First-principles data

Within PBEsol, theta-Al2Cu in I4/mcm is found to have a V/N of 14.5 Å³ per atom. Measurements on Al2Cu (I4/mcm) find a volume of 14.96 Å³/atom (diffraction). Within MACE-MPA-0 (machine-learned potential), CoPd in R3̄m (-1.5% biaxial strain in the (10-10) plane) is found to have a V/N of 13.2 Å³ per atom. Ag₃Au₃Sn₂ in P6̄m2 was studied in MACE-MPA-0 (machine-learned potential), where its V/N equals 19.6 Å³ per atom. Within SCAN, AuBi₂Tl in P4/mmm is found to have a V/N of 26.9 Å³ per atom.